Simulation summary

Mg4Fe3SnP16O48 in P-1, triclinic by r²SCAN+U (remark: the magnetic order is undecided) → site magnetic moment (max.) 3.51 μ_B, magnetization 0.05 T, energy advantage of parallel spin alignment over the best alternative arrangement -1 meV per magnetic atom
NiAsO3 in P1, triclinic by r²SCAN+U+rVV10 → site magnetic moment (max.) 1.70 μ_B, magnetization 0.00 T, energy advantage of parallel spin alignment over the best alternative arrangement -8 meV per magnetic atom
TlCrO3 in Pnma by r²SCAN+U+rVV10 → site magnetic moment (max.) 2.40 μ_B, magnetization 0.00 T, energy advantage of parallel spin alignment over the best alternative arrangement -23 meV per magnetic atom; vs expt.: ordered moment = 2.46 μB (for Cr, 1.5 K, neutron powder diffraction)
Gd2Ni2Sn in Immm, orthorhombic by r²SCAN+rVV10 → site magnetic moment (max.) 7.19 μ_B, magnetization 1.70 T, absolute value of the spin polarization at EF 37 %, energy advantage of parallel spin alignment over the best alternative arrangement 10 meV per magnetic atom
LuW7S16 in R3m, rhombohedral by HSE06+D3 (remark: the magnetic order is undecided) → site magnetic moment (max.) 0.37 μ_B, magnetization 0.00 T, energy advantage of parallel spin alignment over the best alternative arrangement -10 meV per magnetic atom
Y3BiO in Pm-3m, cubic by r²SCAN+rVV10 (remark: the magnetic order is undecided) → site magnetic moment (max.) 0.08 μ_B, magnetization 0.09 T, absolute value of the spin polarization at EF 3 %
Ti2CrB2 in P4/mbm, tetragonal by DFT-r2SCAN → site magnetic moment (max.) 1.46 μ_B, magnetization 0.00 T, absolute value of the spin polarization at EF 0.00 %, energy advantage of parallel spin alignment over the best alternative arrangement -63 meV per magnetic atom
Gd2Sn in P6_3/mmc, hexagonal by DFT-r2SCAN → site magnetic moment (max.) 7.74 μ_B, magnetization 2.19 T, absolute value of the spin polarization at EF 74 %, energy advantage of parallel spin alignment over the best alternative arrangement 95 meV per magnetic atom
Ba2IrO5 in Pnma, orthorhombic by r²SCAN+rVV10 → site magnetic moment (max.) 1.01 μ_B, magnetization 0.00 T, energy advantage of parallel spin alignment over the best alternative arrangement -66 meV per magnetic atom
Sc4In3Al in P4/mmm by DFT-r2SCAN (remark: the magnetic order is undecided) → site magnetic moment (max.) 0.41 μ_B, magnetization 0.00 T, absolute value of the spin polarization at EF 0.00 %
Y11Mg9Co4 in Cmmm, orthorhombic by DFT-r2SCAN (remark: the magnetic order is undecided) → site magnetic moment (max.) 1.51 μ_B, magnetization 0.04 T, absolute value of the spin polarization at EF 6 %, energy advantage of parallel spin alignment over the best alternative arrangement 0.0 meV per magnetic atom
ZrFeSi in Pnma by DFT-r2SCAN → site magnetic moment (max.) 2.35 μ_B, magnetization 0.51 T, absolute value of the spin polarization at EF 44 %, energy advantage of parallel spin alignment over the best alternative arrangement 26 meV per magnetic atom
Ni11Ge2Te4 in P4mm, tetragonal by r²SCAN+rVV10 (remark: the magnetic order is undecided) → site magnetic moment (max.) 0.17 μ_B, magnetization 0.02 T, absolute value of the spin polarization at EF 2 %, energy advantage of parallel spin alignment over the best alternative arrangement 0.0 meV per magnetic atom
ThNi in Pnma, orthorhombic by DFT-r2SCAN → site magnetic moment (max.) 0.05 μ_B, magnetization 0.03 T, absolute value of the spin polarization at EF 9 %
InCrTeO6 in P-31c, trigonal by r²SCAN+U+rVV10 → site magnetic moment (max.) 2.40 μ_B, magnetization 0.00 T, energy advantage of parallel spin alignment over the best alternative arrangement -6 meV per magnetic atom
PrCoSi in P4/nmm, tetragonal by DFT-r2SCAN (remark: 4f moments left out) → site magnetic moment (max.) 0.85 μ_B, magnetization 0.00 T, absolute value of the spin polarization at EF 0.00 %, energy advantage of parallel spin alignment over the best alternative arrangement -9 meV per magnetic atom
Zr4CoCu3 in P4/mmm, tetragonal by DFT-r2SCAN (remark: the magnetic order is undecided) → site magnetic moment (max.) 1.54 μ_B, magnetization 0.18 T, absolute value of the spin polarization at EF 11 %
epsilon-Co in P4_132, cubic by DFT-r2SCAN → site magnetic moment (max.) 1.97 μ_B, magnetization 1.94 T, absolute value of the spin polarization at EF 68 %, energy advantage of parallel spin alignment over the best alternative arrangement 269 meV per magnetic atom; vs expt.: Co (hcp, P63/mmc): saturation magnetisation = 1.76 T (298 K); Co (phase not stated): ordered moment = 1.71 μB (for Co, net of 3d and 4s parts, neutron diffraction)
Lu8MnGe3O20 in P1, triclinic by DFT-r2SCAN (remark: the magnetic order is undecided) → site magnetic moment (max.) 2.25 μ_B, magnetization 0.08 T, energy advantage of parallel spin alignment over the best alternative arrangement 0.0 meV per magnetic atom
Lu24Cu7CoO48 in P-1 by r²SCAN+U (remark: the magnetic order is undecided) → site magnetic moment (max.) 1.79 μ_B, magnetization 0.02 T, energy advantage of parallel spin alignment over the best alternative arrangement 0.0 meV per magnetic atom
CaScBi in P4/nmm, tetragonal by r²SCAN+rVV10 → site magnetic moment (max.) 0.65 μ_B, magnetization 0.00 T, absolute value of the spin polarization at EF 0.00 %, energy advantage of parallel spin alignment over the best alternative arrangement -4 meV per magnetic atom
La16CoO16Se3S8 in Cm by DFT-r2SCAN (remark: the magnetic order is undecided) → site magnetic moment (max.) 1.11 μ_B, magnetization 0.00 T, energy advantage of parallel spin alignment over the best alternative arrangement -1 meV per magnetic atom
CrMnPt6 in P4/mmm, tetragonal by DFT-r2SCAN (remark: the magnetic order is undecided) → site magnetic moment (max.) 4.11 μ_B, magnetization 0.00 T, absolute value of the spin polarization at EF 0.00 %, energy advantage of parallel spin alignment over the best alternative arrangement -1 meV per magnetic atom
K24Ag7BiF48 in P-1, triclinic by DFT-r2SCAN (remark: the magnetic order is undecided) → site magnetic moment (max.) 0.95 μ_B, magnetization 0.05 T, energy advantage of parallel spin alignment over the best alternative arrangement -1 meV per magnetic atom
Cu16Cd7FeSn8Te16S16 in Fmm2, orthorhombic by r²SCAN+rVV10 → site magnetic moment (max.) 3.20 μ_B, magnetization 0.00 T, energy advantage of parallel spin alignment over the best alternative arrangement -2 meV per magnetic atom
GdPd3As2 in C2/m by DFT-r2SCAN (remark: the magnetic order is undecided) → site magnetic moment (max.) 7.07 μ_B, magnetization 0.00 T, absolute value of the spin polarization at EF 0.00 %, energy advantage of parallel spin alignment over the best alternative arrangement -1 meV per magnetic atom
gamma-Ti3O5 by DFT-r2SCAN → site magnetic moment (max.) 0.51 μ_B, magnetization 0.27 T, absolute value of the spin polarization at EF 94 %, energy advantage of parallel spin alignment over the best alternative arrangement 4 meV per magnetic atom
Ti7VSi8O28 in C2, monoclinic by r²SCAN+U (remark: the magnetic order is undecided) → site magnetic moment (max.) 1.57 μ_B, magnetization 0.00 T, energy advantage of parallel spin alignment over the best alternative arrangement -8 meV per magnetic atom
Sc6Rh2In in Immm, orthorhombic by DFT-r2SCAN → site magnetic moment (max.) 0.03 μ_B, magnetization 0.02 T, absolute value of the spin polarization at EF 9 %
Bi2Mn2O7 in Fd-3m by DFT-r2SCAN → site magnetic moment (max.) 2.50 μ_B, magnetization 0.00 T, energy advantage of parallel spin alignment over the best alternative arrangement -25 meV per magnetic atom
perovskite CuSeO3 in Pnma, orthorhombic by DFT-r2SCAN → site magnetic moment (max.) 0.66 μ_B, magnetization 0.20 T, energy advantage of parallel spin alignment over the best alternative arrangement 5 meV per magnetic atom; vs expt.: saturation moment per atom = 0.16 μB (powder, SQUID magnetometry in 1 T); CuSeO3 (P21/c): ordered moment = 0.73 μB (for Cu, the larger of two copper sites' moments, at 1.5 K, by neutron diffraction, on a powder and a single crystal)
triclinic CuWO4 in P-1 by DFT-r2SCAN → site magnetic moment (max.) 0.68 μ_B, magnetization 0.00 T, energy advantage of parallel spin alignment over the best alternative arrangement -15 meV per magnetic atom; vs expt.: ordered moment = 0.67 μB (triclinic cuproscheelite, for Cu)